According to r2SCAN meta-GGA, EuH2 (space group Pnma) has a calculated least direct gap of 0.44 eV. Measurements on EuH2 (Pnma) find a band gap of 1.85 eV (optical absorption).
At the r2SCAN+rVV10 level, LiCdSb (space group F-43m) shows a calculated least direct gap of 0.81 eV.